Calculated properties

Within WC, TiRuCN in P3m1 (in the TiHfCN lattice) is found to have a density of electronic states g(E) within roughly 0.2 eV on either side of the Fermi level of 0.588 states/eV per atom and a ⟨v_F⟩ of 3.157 10⁵ m/s.
Within DFT-PBEsol, YSc2InN4 in Cmmm is found to have a calculated bandgap energy of 0.69 eV.
Hf2ZrCN2 in P3m1 was studied in PET-OMat-S (machine-learned potential), where its VRH shear modulus G equals 151.5 GPa, its VRH Young's modulus equals 372.8 GPa, its elastic stiffness c11 equals 431.3 GPa, its elastic stiffness c12 equals 126.7 GPa, its elastic stiffness c13 equals 139.9 GPa and its elastic stiffness c33 equals 398.9 GPa.
L21 HfPd2Al (at a pressure of 8 GPa) was studied in DFT-PBEsol, where its density of electronic states g(E) within roughly 0.2 eV on either side of the Fermi level equals 0.570 states/eV per atom and its ⟨v_F⟩ equals 4.665 10⁵ m/s.
When unstrained CdS (F-43m) is measured, the volume is 24.81 Å³/atom (diffraction). zinc-blende cadmium sulphide (-1% equibiaxial strain in (111)) was studied in revPBE+D3(BJ), where its cell volume per atom equals 24.4 A^3/atom.
When unstrained HfN (rock-salt, Fm-3m) is measured, the resistivity is 33 μΩ cm (bulk, approximate). HfN in Fm-3m (on the lattice of HfC) was studied in DFT-PBEsol (remark: doubtful), where its room-temperature resistivity equals 15.7 μΩ·cm.
Measurements on unstrained BN (zincblende, F-43m) find a density of 3.45 g/cm³ (experimental, not X-ray). Within DFT-PBEsol, BN in F-43m (-3% biaxial strain in the (110) plane) is found to have a ρ_calc of 3.702 g/cm3, a mean NN distance of 1.520 Å, a shortest B nearest-neighbour distance of 1.520 Å, a maximum first-shell B–neighbour separation r_max of 1.551 Å and an ε_⊥ (normal to the (110) plane) of 0.788 %.
CaCuS2 in P4/mmm was studied in DFT (LDA), where its heat of formation equals -1.19 eV/atom.
Within DFT (LDA), epsilon-titanium hydride in I4/mmm is found to have an elastic stiffness c33 of 157.4 GPa, an elastic stiffness c44 of 17.55 GPa, a Poisson's ratio (Voigt–Reuss–Hill average) of 0.444, a longitudinal sound velocity v_l (polycrystalline) of 6.708 km s⁻¹, a polycrystalline transverse sound velocity of 2.122 km s⁻¹ and an elastic-constant Debye temperature T_D of 379.4 K.
Within DFT-PBEsol, CsCl-type IrAl (remark: doubtful) is found to have a density of electronic states g(E) within roughly 0.2 eV on either side of the Fermi level of 0.234 states/eV per atom and a ⟨v_F⟩ of 3.929 10⁵ m/s.
Within DFT-PBE, SrSnGe in P-6m2 is found to have a calculated bandgap energy of 0.00 eV.
Within DFT-PBE, TiSiC2 in P3m1 is found to have a calculated E_g (direct) of 1.056 eV.